Within r2SCAN, rhombohedral Ge2 N2 Zr3 (#166) is found to have a volume per atom of 15.1 Å³/atom.
Within PBEsol, LiTi2B6 (C2/m) is found to have a volume per atom of 8.4 Å³/atom.
rhombohedral (CH4)3(S6) (#146) was studied in r2SCAN+rVV10, where its volume per atom equals 13.4 Å³/atom.
Within r2SCAN, tetragonal C8 N8 Ni2 W1 (#140) is found to have a volume per atom of 19.6 Å³/atom.
Within r2SCAN+rVV10, trigonal Cs2 La2 S3 (#164) is found to have a volume per atom of 36.6 Å³/atom.
Within r2SCAN, triclinic Mo1 Nb2 O8 (#1) is found to have a volume per atom of 14.1 Å³/atom.
Pt3Si (P4/nmm) was studied in PBEsol, where its volume per atom equals 15.2 Å³/atom.
Within r2SCAN, Mg2Pt13Ag5 (R-3m) is found to have a volume per atom of 15.6 Å³/atom.
TiWN2 (P63/mmc) was studied in r2SCAN, where its volume per atom equals 9.8 Å³/atom.
Within r2SCAN+rVV10, rhombohedral F2 Nb5 S8 (#160) is found to have a volume per atom of 19.9 Å³/atom.
tetragonal O4 Sn2 Th1 (#139) was studied in r2SCAN+rVV10, where its volume per atom equals 16.4 Å³/atom.
15R-ZnS (#160) was studied in r2SCAN, where its volume per atom equals 19.6 Å³/atom. Experimentally, ZnS (R3m) has a volume of 19.85 Å³/atom (15-layer polytype, diffraction).
Within r2SCAN, rhombohedral Hf3 Mg3 Ni15 Si7 (#160) is found to have a volume per atom of 12.8 Å³/atom.
Within r2SCAN, rhombohedral C3 Pb1 Ti4 (#166) is found to have a volume per atom of 12.8 Å³/atom.
rhombohedral Ag2 Cl2 Pt4 Sb6 Sr7 (#166) was studied in r2SCAN+rVV10, where its volume per atom equals 27.1 Å³/atom.
trigonal Ba6 Ge14 Ni1 O54 Si9 (#143) was studied in r2SCAN, where its volume per atom equals 13.5 Å³/atom.
Within r2SCAN, trigonal As7 Ho2 Rh12 (#147) is found to have a volume per atom of 15.7 Å³/atom.
trigonal Cu18 Ga8 In9 O36 Sb1 (#164) was studied in r2SCANh, where its volume per atom equals 12.4 Å³/atom.
monoclinic As6 Ca5 Sn2 (#10) was studied in r2SCAN, where its volume per atom equals 26.0 Å³/atom.
YVO4 (I41/amd) was studied in r2SCAN, where its volume per atom equals 13.3 Å³/atom. In the lab, it shows a volume of 13.28 Å³/atom (diffraction).
Within r2SCAN+rVV10, cubic As8 Ga12 Ge14 Rb5 (#216) is found to have a volume per atom of 24.3 Å³/atom.
Rb2WSb6O18(IO3)2 (P-3m1) was studied in HSE06+D3, where its volume per atom equals 14.2 Å³/atom.
Within r2SCAN, monoclinic Al5 Mn4 Si3 (#8) is found to have a volume per atom of 12.2 Å³/atom.
Within r2SCANh, Cu12Zn6GeSi5Te12S12 (C2) is found to have a volume per atom of 22.0 Å³/atom.
Within r2SCAN, Pd3Au3Hg2Cd5 (C2/m) is found to have a volume per atom of 18.5 Å³/atom.
cubic Bi3 Rh1 (#204) was studied in r2SCAN+rVV10, where its volume per atom equals 28.1 Å³/atom.
monoclinic In3 Ir1 Ni1 (#11) was studied in PBEsol, where its volume per atom equals 18.3 Å³/atom.
tetragonal La3 Sc1 Se1 (#129) (spin-unpolarized) was studied in r2SCAN+rVV10, where its volume per atom equals 32.0 Å³/atom.
W2Ir2C (P63/mmc) was studied in r2SCAN, where its volume per atom equals 13.1 Å³/atom.
Within r2SCAN, orthorhombic Ga1 Ni2 Sb1 (#63) is found to have a volume per atom of 15.4 Å³/atom.
triclinic Ca3 Ge7 O27 Si5 (#1) was studied in HSE06, where its volume per atom equals 11.7 Å³/atom.
Within r2SCAN, LiCuSi2B12 (P-1) is found to have a volume per atom of 8.9 Å³/atom.